Computed values

orthorhombic NdAuO3 [Pbcm, no. 57] by r2SCAN meta-GGA => atomic volume 15 A^3/atom
rhombohedral Rb3Ce3MgS8 [R-3m, no. 166] by r2SCAN+rVV10 => atomic volume 29 A^3/atom
monoclinic In3ZrCl7 [Cm, no. 8] by r2SCAN+rVV10 => atomic volume 31 A^3/atom
K2CeInCl8 [P2/m] by r2SCAN+U => atomic volume 32 A^3/atom
rhombohedral Bi3O3(AsO4) [R3m, no. 160] by r2SCAN meta-GGA => atomic volume 16 A^3/atom
monoclinic TiV2Se6 [C2/m, no. 12] by r2SCAN+rVV10 => atomic volume 22 A^3/atom
cubic MgPdSn [F-43m, no. 216] by r2SCAN meta-GGA => atomic volume 21 A^3/atom
Ga2SeS [P-3m1] by r2SCAN+rVV10 => atomic volume 23 A^3/atom
monoclinic Ni5Cu2Ga2 [C2/m, no. 12] by r2SCAN meta-GGA => atomic volume 11 A^3/atom
trigonal LiCuGeF6 [P-31c, no. 163] by r2SCAN meta-GGA => atomic volume 11 A^3/atom
orthorhombic Si [Pbam, no. 55] by r2SCAN meta-GGA => atomic volume 21 A^3/atom; vs experiment: Si (Fd-3m): volume 20.02 Å³/atom (diffraction)
cubic Fr2AgFeF6 [Fm-3m, no. 225] by r2SCAN+U => atomic volume 18 A^3/atom
triclinic TaRh4Pt7 [P-1, no. 2] by r2SCAN meta-GGA => atomic volume 15 A^3/atom
TlCuGa2Br8 [P-3] by r2SCAN+rVV10 => atomic volume 29 A^3/atom
Ni3Si4 [R-3m] by r2SCAN meta-GGA => atomic volume 13 A^3/atom
monoclinic CaP2O6 [P21/c, no. 14] by r2SCAN meta-GGA => atomic volume 13 A^3/atom; vs experiment: volume 12.71 Å³/atom (diffraction)
tetragonal SrAg2As2 [P4/nmm, no. 129] by r2SCAN meta-GGA => atomic volume 22 A^3/atom
NaLiHSiB3O8 [P21/c] by r2SCAN meta-GGA => atomic volume 10 A^3/atom; vs experiment: volume 9.90 Å³/atom (298 K, diffraction)
MnGe5Cl12 [C2/m] by r2SCAN+U+rVV10 => atomic volume 25 A^3/atom
Pt3Ga [P4/mbm] by r2SCAN meta-GGA => atomic volume 15 A^3/atom; vs experiment: volume 14.76 Å³/atom (diffraction)
cubic Ca12Pd6Sn [Im-3, no. 204] by r2SCAN meta-GGA => atomic volume 28 A^3/atom
tetragonal TiCo2Cu [P4/mmm, no. 123] by r2SCAN meta-GGA => atomic volume 12 A^3/atom
tetragonal Ag6ZnIn [P4/mmm, no. 123] by r2SCAN meta-GGA => atomic volume 17 A^3/atom
Li4GeV2SiO10 [P-4m2] by r2SCAN+U => atomic volume 10 A^3/atom
monoclinic Pd3Ag2Au6 [C2/m, no. 12] by r2SCAN meta-GGA => atomic volume 17 A^3/atom
orthorhombic YInTe2 [Pmmn, no. 59] by r2SCAN+rVV10 => atomic volume 33 A^3/atom
monoclinic CuAgAu [P21/m, no. 11] by r2SCAN meta-GGA => atomic volume 15 A^3/atom
CsK5O2I2 [Cmmm] by r2SCAN+rVV10 => atomic volume 31 A^3/atom
rhombohedral Sr7YbIr2O12 [R32, no. 155] by r2SCAN meta-GGA => atomic volume 14 A^3/atom
tetragonal RaLaFeO4 [I4mm, no. 107] by r2SCAN+U => atomic volume 16 A^3/atom
triclinic HfPd4Au2 [P1, no. 1] by r2SCAN meta-GGA => atomic volume 16 A^3/atom
monoclinic Y6Ir2AuTe3 [C2/m, no. 12] by r2SCAN+rVV10 => atomic volume 27 A^3/atom